Simulation summary

Within the Hubbard-I limit (on PBEsol, with multiplets scaled to measurement), EuSeO$_3$ (#2) is found to have a f ion's valence in the Hubbard-I limit of 2. HgWO$_4$ (#15) was studied in DFT-PBE, where its density equals 8.52 g/cm³, its energy above competing phases equals -2 meV/atom and its cohesive energy equals 5.06 eV/atom. In experiments on HgWO4 (C2/c), the density is 9.212 g/cm³ (monoclinic). Within PBEsol+DMFT at 600 K, 2H-BaMnO3 (P63/mmc) (double counting: following, kelvin: 600) is found to have a magnetic ions' share of the states at the poorer edge of the gap by DMFT, taken as 0 if there is no gap or a wide band sets it of 59 % and a mean lasting moment of the Mn atoms by DMFT of 2.9 μB. Within DFT-r2SCAN, ScAuGe (#216) is found to have a volume of 20.2 Å³ per atom. Measurements on ScAuGe (P63mc) find a volume of 18.34 Å³/atom (diffraction).